Computed values

SevenNet-l3i5 (machine-learned potential) gives PdS2 in Pnnm a mean atomic volume of 18.1 Å3/atom. Experiment gives PdS2 (Pbca) a volume of 18.99 Å³/atom (diffraction).
r²SCAN gives Zr₂B₃ (zirconium boride) in Cmcm (uniaxial strain ε = +1% along [001]) a mean atomic volume of 11.6 Å3/atom.